rev-vdW-DF2 run on CaInSbTe3 [C2/m, No. 12] finished: cell volume per atom = 32 A^3/atom
HSE06 hybrid DFT run on CIPS (CuInP2S6) [Cc, No. 9] finished: calculated electronic band gap = 2.7 eV
r2SCAN+rVV10 run on LiSbSBr2 [Cmcm] finished: cell volume per atom = 24 A^3/atom
r2SCAN+rVV10 run on NaBBr4 [P21/m, No. 11] finished: density = 3.43 g/cm^3, energy relative to competing phases = 15 meV/atom, E_coh = 3.18 eV per atom
HSE06 hybrid DFT run on Lu3GaZr2F20 [C2, No. 5] finished: calculated electronic band gap = 8.2 eV
r2SCAN meta-GGA run on MoRuP [Pnma, No. 62] finished: calculated electronic band gap = 0.0 eV [experiment: band gap = 0 eV (a metal, no gap)]
r2SCAN meta-GGA run on Li2Al5Sn [P4/mmm] finished: calculated electronic band gap = 0.0 eV
r2SCAN meta-GGA run on Mg2TaN3 [Cc] finished: density = 7.23 g/cm^3, E_coh = 5.60 eV per atom
r2SCAN+rVV10 run on LiGeI3 [P1, No. 1] finished: dn_avg/dP = 230.88 10⁻³ per GPa, maximum stress-optic constant C = 392.56 per TPa, max. AOFM for longitudinal acoustic waves = 6142.4 10⁻¹⁵ s³/kg, highest value of the Brillouin figure n⁷p²/(ρv) = 28245 10⁻⁹ m² s/kg
r2SCAN meta-GGA run on LiAlF4 [C2/m] finished: formation enthalpy = -3.5 eV per atom
r2SCAN, from the optical spectrum run on TiWC2 [R-3m, No. 166] finished: free-carrier plasma energy = 5.64 eV
r2SCAN+rVV10 run on rhombohedral BS finished: mh* along the heaviest direction = 1.71 m0, separation ΔE between the top valence band and the next lower band at the hole band edge = 1.80 eV, minimum energy separation to the next conduction band for states near the CBM = 0.46 eV, smallest energy separation to the next band among states near the valence band maximum = 1.72 eV [experiment: hole mass = 0.93 m_e (in the basal plane, 295 K, micro-ARPES)]
r2SCAN+rVV10 run on Sn2SiS4 [P21] finished: formation enthalpy = -0.6 eV per atom
r2SCAN meta-GGA run on CsTl3F4 [R3m, No. 160] finished: formation enthalpy = -2.1 eV per atom
r2SCAN meta-GGA run on CsH2F3 [C2, No. 5] finished: r2SCAN-calculated ε_inf = 1.87
PBEsol, at 300 K with vibrations run on zircon-type LuPO4 [I41/amd, No. 141] finished: V(300 K) from PBEsol including phonons = 11.51 A^3/atom [experiment: volume = 11.44 Å³/atom (298 K, diffraction)]
TASK run on SnSO4 [Pnma] finished: calculated TASK lowest direct band gap minus fundamental band gap = 0.15 eV
DFT (PBEsol) run on AsTe [Fm-3m] finished: ξ0 (clean limit) = 156 nm, λ⟨ω²⟩ = 139 meV², superconducting gap anisotropy on the Fermi surface = 39 %, London penetration depth λL in the clean limit = 24 nm, electron-phonon-coupling-weighted log-average phonon energy = 11.3 meV
Boltzmann equation in r2SCAN run on NaZnSb [Pnma, No. 62], temperature: 300 finished: average lattice thermal conductivity at 300 K (r2SCAN) = 1.56 W/m-K [experiment: NaZnSb (P4/nmm): thermal conductivity = 1.5 W/(m K) (polycrystal, 100% dense, 295 K, less the electrons' part, total less Wiedemann-Franz part)]
r2SCAN, for the best-conducting or the mean polarisation run on Zr2MoRu [Fm-3m, No. 225], wavelength: 633, thickness: 10 finished: lowest plasmon energy ħω_p (highest-conductivity or averaged polarization) = 12.12 eV
r2SCAN+rVV10 run on LaOBr [P4/nmm, No. 129] finished: formation enthalpy = -3.3 eV per atom
HSE06 hybrid DFT run on AgAuSe [Cmcm] finished: calculated electronic band gap = 1.3 eV
G0W0 with the Bethe-Salpeter equation (from r2SCAN) run on PbBrCl3 [C2/m, No. 12] (remark: estimated for the indirect exciton, with the direct one at 2.85 eV) finished: calculated optical band gap (G0W0-BSE) = 2.70 eV
optB86b-vdW run on Ta2Se [P4/nmm, No. 129] finished: density = 12.91 g/cm^3, density of states at the Fermi level = 0.686 per eV per atom
r2SCAN+rVV10 run on Mo3Se2S4 [Amm2, No. 38] finished: calculated Kane energy at the minimum direct band gap = 2.40 eV
r2SCAN+rVV10 run on Li7F [R-3m, No. 166] finished: frequency of the softest optical mode at the Brillouin-zone center = 18 cm⁻¹, highest zone-centre vibrational wavenumber excluding the longitudinal-optical (LO) shift = 527 cm⁻¹
HSE06 hybrid DFT run on NaBeAlN2 [P2/m, No. 10] finished: calculated electronic band gap = 4.0 eV
r2SCAN meta-GGA run on rock-salt YAs [Fm-3m] finished: 300 K resistivity of 8-nm-wide square nanowires calculated with the r²SCAN functional = 132.8 μΩ-cm
r2SCAN+rVV10 run on GeS [Cmc21, No. 36] finished: magnetic moment per atom = 0.0 μ_B/atom
r2SCAN meta-GGA run on ScZrCN [P4/mmm, No. 123] finished: cell volume per atom = 12 A^3/atom
HSE06 hybrid DFT run on MnPSe3 [R-3, No. 148] finished: calculated min. direct gap = 2.43 eV [experiment: band gap = 2.29 eV (295 K, optical transmission)]
DFT (PBEsol) run on AcB2C2 [I4/mcm, No. 140] finished: direction-averaged CLTE (PBEsol, full QHA, T = 300 K) = 4.8 10⁻⁶/K, proportion of the expansion from γ > 0 modes offset by γ < 0 modes at 300 K in PBEsol = 4 %, absolute value of the average CLTE at 300 K, calculated with PBEsol = 4.7 10⁻⁶/K